Simulation summary

NaCl-type ScC | anisotropic Eliashberg theory in r²SCAN | Tc within anisotropic Migdal-Eliashberg theory at the r2SCAN level 8.1 K
ordered Zr0.75Ti0.25N (space group R-3m) | anisotropic Eliashberg theory in r²SCAN | Tc within anisotropic Migdal-Eliashberg theory at the r2SCAN level 13.4 K
Ho4S3 (space group R-3m) | anisotropic Eliashberg theory in r²SCAN | Tc within anisotropic Migdal-Eliashberg theory at the r2SCAN level 0.0 K
Pr2Cu2Ge3 (space group Cmcm) | anisotropic Eliashberg theory in r²SCAN | Tc within anisotropic Migdal-Eliashberg theory at the r2SCAN level 0.0 K
LaIr2Ge2 (space group P4/nmm) | anisotropic Eliashberg theory in r²SCAN | Tc within anisotropic Migdal-Eliashberg theory at the r2SCAN level 1.9 K; vs measured: superconducting temperature = 1.5 K
ThPtAl (space group P-62m) | anisotropic Eliashberg theory in r²SCAN | Tc within anisotropic Migdal-Eliashberg theory at the r2SCAN level 0.0 K
Ta5W11 (space group Pm) | anisotropic Eliashberg theory in r²SCAN | Tc within anisotropic Migdal-Eliashberg theory at the r2SCAN level 0.0 K
CaSmAl4 (space group F-43m) | anisotropic Eliashberg theory in r²SCAN | Tc within anisotropic Migdal-Eliashberg theory at the r2SCAN level 0.5 K
AuSb3 (space group R-3m) | anisotropic Eliashberg theory in r²SCAN | Tc within anisotropic Migdal-Eliashberg theory at the r2SCAN level 6.0 K; vs measured: Au0.25Sb0.75 (alloy, simple cubic, Pm-3m): superconducting temperature = 6.7 K (metastable phase)
TiTa2Mo (space group Immm) | anisotropic Eliashberg theory in r²SCAN | Tc within anisotropic Migdal-Eliashberg theory at the r2SCAN level 4.2 K
BiSc3Te2 (space group Immm) | anisotropic Eliashberg theory in r²SCAN | Tc within anisotropic Migdal-Eliashberg theory at the r2SCAN level 0.7 K
V3W5 (space group P4/mmm) | anisotropic Eliashberg theory in r²SCAN | Tc within anisotropic Migdal-Eliashberg theory at the r2SCAN level 0.0 K
Cu5S4 (space group I-42m) | anisotropic Eliashberg theory in r²SCAN | Tc within anisotropic Migdal-Eliashberg theory at the r2SCAN level 0.0 K
Ti2V3C4 (space group C2/m) | anisotropic Eliashberg theory in r²SCAN | Tc within anisotropic Migdal-Eliashberg theory at the r2SCAN level 2.6 K
Y2Pt3Ge5 (space group Cmc2_1) | anisotropic Eliashberg theory in r²SCAN | Tc within anisotropic Migdal-Eliashberg theory at the r2SCAN level 0.6 K
cubic Laves phase CaAl2 | anisotropic Eliashberg theory in r²SCAN | Tc within anisotropic Migdal-Eliashberg theory at the r2SCAN level 0.0 K